Calculated properties

With r2SCAN+rVV10, we obtain for I4/m Nb21S8(110) on Pm-3m ScAl3(110) a work of separation of 3.47 J/m², a shortest distance across of 2.46 Å and a contact potential of -0.42 eV.

Calculations on the orthorhombic Li2PdO2(011)/rocksaline MgMoN2(0001) interface with r2SCAN+rVV10 with HSE06 band edges yield a valence offset (film less substrate) of -2.76 eV and a conduction offset (film less substrate) of -0.79 eV.

With DFT-HSE06, we obtain for cubic CaF2 in #225 a computed band gap of 9.5 eV. As measured, CaF2 (Fm-3m) has a band gap of 11.8 eV.

Calculations on a film of hexagonal TiSe(10-10) on trigonal HfSe2(0001) with r2SCAN+rVV10 yield a shortest distance across of 3.38 Å and an interface dipole of -1.07 eV.

Calculations on AlGaN2(0001) contacted by PtSb with DFT-r2SCAN yield an interface energy of 1.64 J/m².

With r2SCAN+rVV10, we obtain for a film of tetragonal K2PdCl4(100) on orthorhombic TlAgTe(100) a work of separation of 0.36 J/m², a shortest distance across of 3.19 Å and an interface dipole of -0.95 eV.

With r2SCAN+rVV10, we obtain for a film of cubic TaC(100) on β-BeO2H2(001) (remark: this method failed a lab check: work of separation) a work of separation of 0.86 J/m².

With r2SCAN+rVV10 with HSE06 band edges, we obtain for P3121 Te(10-10) on P42/mbc PdSe(100) a valence offset (film less substrate) of 0.62 eV and a conduction offset (film less substrate) of 0.12 eV.

Calculations on Ti3SiC2(0001)/4H-SiC(0001) contact with Pt replacing Ti at the interface (3.05·10¹⁴ at./cm²) with DFT-HSE06 (remark: an idealized interface; the same calculation in r2SCAN failed its lab check on Si and Ge) yield an energy relative to the main interface site (in place of Ti, in the first atomic layer of Ti3SiC2) of 0.00 eV and an energy relative to the main interface site (in place of Ti, in the interior of Ti3SiC2) of -0.29 eV.

Calculations on the cubic CaTe(100)/tetragonal BaTiO3(100) interface with r2SCAN+rVV10 with HSE06 band edges yield a valence offset (film less substrate) of 3.14 eV and a conduction offset (film less substrate) of 1.88 eV.

With DFT-r2SCAN, we obtain for Ga2AsSb(001) contacted by Pb an interface energy of 0.51 J/m².

Calculations on SiGe(001) contacted by Sc3Si5 with DFT-r2SCAN yield an interface energy of 1.11 J/m².

Calculations on TaIr on β-Ga2O3(100) with r2SCAN with HSE06 band edges (remark: this method failed its lab check) yield an electron barrier of 0.09 eV and a hole barrier of 4.09 eV.

With r2SCAN+rVV10, we obtain for Sn(100)/Ca-terminated CaSnO3(010) (remark: this method failed a lab check: a work of adhesion's change between two substrates) a work of separation of 0.62 J/m², a work of adhesion (at most twice the metal's surface energy) of 0.62 J/m² and a contact angle of 87 degrees.

With r2SCAN with HSE06 band edges, we obtain for Si(001) contacted by ZrSi2, with interfacial La (remark: this method failed its lab check) an electron barrier of 0.32 eV and a hole barrier of 0.79 eV.

With r2SCAN+rVV10 with HSE06 band edges, we obtain for tetragonal PtS(110) with a 413 MAX phase AlTi4N3(0001) overlayer (remark: this method failed a lab check: a barrier's change between two metals on one substrate) an electron barrier of 0.49 eV and a hole barrier of 1.08 eV.